TaRu [P4/mmm] / BLYP / average volume per atom 16.6 Å^3/atom [lab value: volume = 15.96 Å³/atom (diffraction)]
Pd2NiSn4 [R-3m], +4.5% uniaxial strain along [1-100] / GGA-PBEsol / average volume per atom 20.1 Å^3/atom